DFT results

We ran DFT (r2SCAN) on Pt<sub>4</sub>Cu<sub>2</sub>SiB<sub>2</sub>S<sub>10</sub> (space group P222<sub>1</sub>) and found that its a-axis lattice thermal conductivity at room temperature (r2SCAN, phonon BTE) is 18.53 W/mK, its lattice thermal conductivity along the b axis at room temperature (BTE, r2SCAN) is 5.89 W/mK, its c-axis κ<sub>lat</sub> at room temperature from first-principles Boltzmann transport (r²SCAN) is 18.38 W/mK, its phonon mean free path at 50% cumulative lattice thermal conductivity at room temperature (BTE, r2SCAN) is 170.0 nm, its κ<sub>L</sub> (avg., isotopically pure, 300 K, r2SCAN-BTE) is 14.64 W/mK and its τ<sub>4ph</sub>⁻¹/τ<sub>tot</sub>⁻¹ for heat-carrying modes (r2SCAN-BTE, T = 300 K) is 5.7 %.
We ran DFT (r2SCAN) on ZnGeTeO<sub>6</sub> (space group P312) and found that its a-axis lattice thermal conductivity at room temperature (r2SCAN, phonon BTE) is 8.93 W/mK, its lattice thermal conductivity along the b axis at room temperature (BTE, r2SCAN) is 8.93 W/mK, its c-axis κ<sub>lat</sub> at room temperature from first-principles Boltzmann transport (r²SCAN) is 5.52 W/mK, its phonon mean free path at 50% cumulative lattice thermal conductivity at room temperature (BTE, r2SCAN) is 27.5 nm, its κ<sub>L</sub> (avg., isotopically pure, 300 K, r2SCAN-BTE) is 7.93 W/mK and its τ<sub>4ph</sub>⁻¹/τ<sub>tot</sub>⁻¹ for heat-carrying modes (r2SCAN-BTE, T = 300 K) is 12.8 %.
We ran r2SCAN+rVV10 on Sn<sub>2</sub>PbGeTe<sub>4</sub> (space group Pm) and found that its a-axis lattice thermal conductivity at room temperature (r2SCAN, phonon BTE) is 0.39 W/mK, its lattice thermal conductivity along the b axis at room temperature (BTE, r2SCAN) is 1.61 W/mK, its c-axis κ<sub>lat</sub> at room temperature from first-principles Boltzmann transport (r²SCAN) is 1.04 W/mK, its phonon mean free path at 50% cumulative lattice thermal conductivity at room temperature (BTE, r2SCAN) is 7.8 nm, its κ<sub>L</sub> (avg., isotopically pure, 300 K, r2SCAN-BTE) is 1.03 W/mK and its τ<sub>4ph</sub>⁻¹/τ<sub>tot</sub>⁻¹ for heat-carrying modes (r2SCAN-BTE, T = 300 K) is 17.4 %.
We ran DFT (r2SCAN) on Cd<sub>2</sub>BaSb<sub>2</sub> (space group P-3m1) and found that its a-axis lattice thermal conductivity at room temperature (r2SCAN, phonon BTE) is 2.96 W/mK, its lattice thermal conductivity along the b axis at room temperature (BTE, r2SCAN) is 2.96 W/mK, its c-axis κ<sub>lat</sub> at room temperature from first-principles Boltzmann transport (r²SCAN) is 1.70 W/mK, its phonon mean free path at 50% cumulative lattice thermal conductivity at room temperature (BTE, r2SCAN) is 47.4 nm, its κ<sub>L</sub> (avg., isotopically pure, 300 K, r2SCAN-BTE) is 2.55 W/mK and its τ<sub>4ph</sub>⁻¹/τ<sub>tot</sub>⁻¹ for heat-carrying modes (r2SCAN-BTE, T = 300 K) is 10.9 %.
We ran DFT (r2SCAN) on Zn<sub>2</sub>Ge<sub>3</sub>O<sub>8</sub> (space group P4<sub>3</sub>32) and found that its a-axis lattice thermal conductivity at room temperature (r2SCAN, phonon BTE) is 10.97 W/mK, its lattice thermal conductivity along the b axis at room temperature (BTE, r2SCAN) is 10.97 W/mK, its c-axis κ<sub>lat</sub> at room temperature from first-principles Boltzmann transport (r²SCAN) is 10.97 W/mK, its phonon mean free path at 50% cumulative lattice thermal conductivity at room temperature (BTE, r2SCAN) is 146.9 nm, its κ<sub>L</sub> (avg., isotopically pure, 300 K, r2SCAN-BTE) is 11.10 W/mK and its τ<sub>4ph</sub>⁻¹/τ<sub>tot</sub>⁻¹ for heat-carrying modes (r2SCAN-BTE, T = 300 K) is 3.0 %.
When Sn<sub>3</sub>ZrO<sub>8</sub> (space group Pmn2<sub>1</sub>) is calculated with DFT (r2SCAN), the a-axis lattice thermal conductivity at room temperature (r2SCAN, phonon BTE) is 31.80 W/mK, the lattice thermal conductivity along the b axis at room temperature (BTE, r2SCAN) is 20.28 W/mK, the c-axis κ<sub>lat</sub> at room temperature from first-principles Boltzmann transport (r²SCAN) is 21.84 W/mK, the phonon mean free path at 50% cumulative lattice thermal conductivity at room temperature (BTE, r2SCAN) is 59.0 nm, the κ<sub>L</sub> (avg., isotopically pure, 300 K, r2SCAN-BTE) is 25.45 W/mK and the τ<sub>4ph</sub>⁻¹/τ<sub>tot</sub>⁻¹ for heat-carrying modes (r2SCAN-BTE, T = 300 K) is 4.0 %.
When ordered AgIn<sub>0.5</sub>Ga<sub>0.5</sub>TeSe (space group P1) is calculated with DFT (r2SCAN), the a-axis lattice thermal conductivity at room temperature (r2SCAN, phonon BTE) is 0.97 W/mK, the lattice thermal conductivity along the b axis at room temperature (BTE, r2SCAN) is 1.01 W/mK, the c-axis κ<sub>lat</sub> at room temperature from first-principles Boltzmann transport (r²SCAN) is 1.00 W/mK, the phonon mean free path at 50% cumulative lattice thermal conductivity at room temperature (BTE, r2SCAN) is 52.0 nm, the κ<sub>L</sub> (avg., isotopically pure, 300 K, r2SCAN-BTE) is 1.01 W/mK and the τ<sub>4ph</sub>⁻¹/τ<sub>tot</sub>⁻¹ for heat-carrying modes (r2SCAN-BTE, T = 300 K) is 24.5 %.
We ran r2SCAN+rVV10 on ScSbTe3 (space group Pnma) and found that its a-axis lattice thermal conductivity at room temperature (r2SCAN, phonon BTE) is 0.78 W/mK, its lattice thermal conductivity along the b axis at room temperature (BTE, r2SCAN) is 2.17 W/mK, its c-axis κ<sub>lat</sub> at room temperature from first-principles Boltzmann transport (r²SCAN) is 0.44 W/mK, its phonon mean free path at 50% cumulative lattice thermal conductivity at room temperature (BTE, r2SCAN) is 13.7 nm, its κ<sub>L</sub> (avg., isotopically pure, 300 K, r2SCAN-BTE) is 1.14 W/mK and its τ<sub>4ph</sub>⁻¹/τ<sub>tot</sub>⁻¹ for heat-carrying modes (r2SCAN-BTE, T = 300 K) is 12.8 %.
We ran r2SCAN+rVV10 on cubic InAs (space group F-43m) and found that its a-axis lattice thermal conductivity at room temperature (r2SCAN, phonon BTE) is 26.81 W/mK, its lattice thermal conductivity along the b axis at room temperature (BTE, r2SCAN) is 26.81 W/mK, its c-axis κ<sub>lat</sub> at room temperature from first-principles Boltzmann transport (r²SCAN) is 26.81 W/mK, its phonon mean free path at 50% cumulative lattice thermal conductivity at room temperature (BTE, r2SCAN) is 434.8 nm, its κ<sub>L</sub> (avg., isotopically pure, 300 K, r2SCAN-BTE) is 26.87 W/mK and its τ<sub>4ph</sub>⁻¹/τ<sub>tot</sub>⁻¹ for heat-carrying modes (r2SCAN-BTE, T = 300 K) is 24.0 %. Experiment gives it a thermal conductivity of 0.26 W/(cm K) (zincblende) and a thermal conductivity of 0.27 W/(cm K) (zincblende).
We ran r2SCAN+rVV10 on WSeS (space group Pm) and found that its a-axis lattice thermal conductivity at room temperature (r2SCAN, phonon BTE) is 63.25 W/mK, its lattice thermal conductivity along the b axis at room temperature (BTE, r2SCAN) is 81.17 W/mK, its c-axis κ<sub>lat</sub> at room temperature from first-principles Boltzmann transport (r²SCAN) is 1.43 W/mK, its phonon mean free path at 50% cumulative lattice thermal conductivity at room temperature (BTE, r2SCAN) is 185.2 nm, its κ<sub>L</sub> (avg., isotopically pure, 300 K, r2SCAN-BTE) is 51.74 W/mK and its τ<sub>4ph</sub>⁻¹/τ<sub>tot</sub>⁻¹ for heat-carrying modes (r2SCAN-BTE, T = 300 K) is 2.0 %.
When MgBeTe2 (space group I-42d) is calculated with r2SCAN+rVV10, the a-axis lattice thermal conductivity at room temperature (r2SCAN, phonon BTE) is 15.98 W/mK, the lattice thermal conductivity along the b axis at room temperature (BTE, r2SCAN) is 15.98 W/mK, the c-axis κ<sub>lat</sub> at room temperature from first-principles Boltzmann transport (r²SCAN) is 14.18 W/mK, the phonon mean free path at 50% cumulative lattice thermal conductivity at room temperature (BTE, r2SCAN) is 91.1 nm, the κ<sub>L</sub> (avg., isotopically pure, 300 K, r2SCAN-BTE) is 17.44 W/mK and the τ<sub>4ph</sub>⁻¹/τ<sub>tot</sub>⁻¹ for heat-carrying modes (r2SCAN-BTE, T = 300 K) is 13.6 %.
When rutile GeO<sub>2</sub> is calculated with DFT (r2SCAN), the a-axis lattice thermal conductivity at room temperature (r2SCAN, phonon BTE) is 39.01 W/mK, the lattice thermal conductivity along the b axis at room temperature (BTE, r2SCAN) is 39.01 W/mK, the c-axis κ<sub>lat</sub> at room temperature from first-principles Boltzmann transport (r²SCAN) is 62.27 W/mK, the phonon mean free path at 50% cumulative lattice thermal conductivity at room temperature (BTE, r2SCAN) is 61.9 nm, the κ<sub>L</sub> (avg., isotopically pure, 300 K, r2SCAN-BTE) is 49.35 W/mK and the τ<sub>4ph</sub>⁻¹/τ<sub>tot</sub>⁻¹ for heat-carrying modes (r2SCAN-BTE, T = 300 K) is 2.4 %. In the lab, GeO2 (P42/mnm) shows a thermal conductivity of 52.9 W/(m K) (film, 1100 nm, along c, 300 K, time-domain thermoreflectance).
When Co<sub>2</sub>ZnSe<sub>4</sub> (space group C2/m) is calculated with r2SCAN+rVV10 (remark: without scattering by electrons), the a-axis lattice thermal conductivity at room temperature (r2SCAN, phonon BTE) is 2.16 W/mK, the lattice thermal conductivity along the b axis at room temperature (BTE, r2SCAN) is 3.01 W/mK, the c-axis κ<sub>lat</sub> at room temperature from first-principles Boltzmann transport (r²SCAN) is 1.03 W/mK, the κ<sub>L</sub> (avg., isotopically pure, 300 K, r2SCAN-BTE) is 2.08 W/mK and the r2SCAN Boltzmann-transport lattice thermal conductivity κ<sub>l</sub> along the best-conducting direction at room temperature is 3.01 W/mK.
We ran DFT (r2SCAN) on monoclinic LiBO<sub>2</sub> and found that its a-axis lattice thermal conductivity at room temperature (r2SCAN, phonon BTE) is 10.03 W/mK, its lattice thermal conductivity along the b axis at room temperature (BTE, r2SCAN) is 14.23 W/mK, its c-axis κ<sub>lat</sub> at room temperature from first-principles Boltzmann transport (r²SCAN) is 5.13 W/mK, its phonon mean free path at 50% cumulative lattice thermal conductivity at room temperature (BTE, r2SCAN) is 26.3 nm, its κ<sub>L</sub> (avg., isotopically pure, 300 K, r2SCAN-BTE) is 9.88 W/mK and its τ<sub>4ph</sub>⁻¹/τ<sub>tot</sub>⁻¹ for heat-carrying modes (r2SCAN-BTE, T = 300 K) is 26.0 %.
When sillimanite (Al<sub>2</sub>SiO<sub>5</sub>) (space group Pnma) is calculated with DFT (r2SCAN), the a-axis lattice thermal conductivity at room temperature (r2SCAN, phonon BTE) is 14.29 W/mK, the lattice thermal conductivity along the b axis at room temperature (BTE, r2SCAN) is 29.77 W/mK, the c-axis κ<sub>lat</sub> at room temperature from first-principles Boltzmann transport (r²SCAN) is 13.64 W/mK, the phonon mean free path at 50% cumulative lattice thermal conductivity at room temperature (BTE, r2SCAN) is 57.7 nm, the κ<sub>L</sub> (avg., isotopically pure, 300 K, r2SCAN-BTE) is 19.43 W/mK and the τ<sub>4ph</sub>⁻¹/τ<sub>tot</sub>⁻¹ for heat-carrying modes (r2SCAN-BTE, T = 300 K) is 7.7 %. In experiments on it, the thermal conductivity is 9.092 W/(m K) (sillimanite, 298 K) and the thermal conductivity is 9.11 W/(m K) (sillimanite, 298 K).
We ran r2SCAN+rVV10 on SiTeS (space group P2<sub>1</sub>/c) and found that its a-axis lattice thermal conductivity at room temperature (r2SCAN, phonon BTE) is 1.02 W/mK, its lattice thermal conductivity along the b axis at room temperature (BTE, r2SCAN) is 1.70 W/mK, its c-axis κ<sub>lat</sub> at room temperature from first-principles Boltzmann transport (r²SCAN) is 3.20 W/mK, its phonon mean free path at 50% cumulative lattice thermal conductivity at room temperature (BTE, r2SCAN) is 22.8 nm, its κ<sub>L</sub> (avg., isotopically pure, 300 K, r2SCAN-BTE) is 1.95 W/mK and its τ<sub>4ph</sub>⁻¹/τ<sub>tot</sub>⁻¹ for heat-carrying modes (r2SCAN-BTE, T = 300 K) is 15.5 %.
When Mg2TaN3 (space group Cmc21) is calculated with DFT (r2SCAN), the a-axis lattice thermal conductivity at room temperature (r2SCAN, phonon BTE) is 31.37 W/mK, the lattice thermal conductivity along the b axis at room temperature (BTE, r2SCAN) is 32.29 W/mK, the c-axis κ<sub>lat</sub> at room temperature from first-principles Boltzmann transport (r²SCAN) is 37.59 W/mK, the phonon mean free path at 50% cumulative lattice thermal conductivity at room temperature (BTE, r2SCAN) is 185.1 nm, the κ<sub>L</sub> (avg., isotopically pure, 300 K, r2SCAN-BTE) is 34.48 W/mK and the τ<sub>4ph</sub>⁻¹/τ<sub>tot</sub>⁻¹ for heat-carrying modes (r2SCAN-BTE, T = 300 K) is 2.2 %.
We ran r2SCAN+rVV10 on ordered Ga<sub>0.2</sub>Al<sub>0.8</sub>P (space group R3m) and found that its a-axis lattice thermal conductivity at room temperature (r2SCAN, phonon BTE) is 64.41 W/mK, its lattice thermal conductivity along the b axis at room temperature (BTE, r2SCAN) is 64.41 W/mK, its c-axis κ<sub>lat</sub> at room temperature from first-principles Boltzmann transport (r²SCAN) is 31.11 W/mK, its phonon mean free path at 50% cumulative lattice thermal conductivity at room temperature (BTE, r2SCAN) is 223.8 nm, its κ<sub>L</sub> (avg., isotopically pure, 300 K, r2SCAN-BTE) is 54.03 W/mK and its τ<sub>4ph</sub>⁻¹/τ<sub>tot</sub>⁻¹ for heat-carrying modes (r2SCAN-BTE, T = 300 K) is 7.1 %.
When NiAs-type MgSe is calculated with r2SCAN+rVV10, the a-axis lattice thermal conductivity at room temperature (r2SCAN, phonon BTE) is 4.70 W/mK, the lattice thermal conductivity along the b axis at room temperature (BTE, r2SCAN) is 4.70 W/mK, the c-axis κ<sub>lat</sub> at room temperature from first-principles Boltzmann transport (r²SCAN) is 6.79 W/mK, the phonon mean free path at 50% cumulative lattice thermal conductivity at room temperature (BTE, r2SCAN) is 12.6 nm, the κ<sub>L</sub> (avg., isotopically pure, 300 K, r2SCAN-BTE) is 5.59 W/mK and the τ<sub>4ph</sub>⁻¹/τ<sub>tot</sub>⁻¹ for heat-carrying modes (r2SCAN-BTE, T = 300 K) is 8.5 %.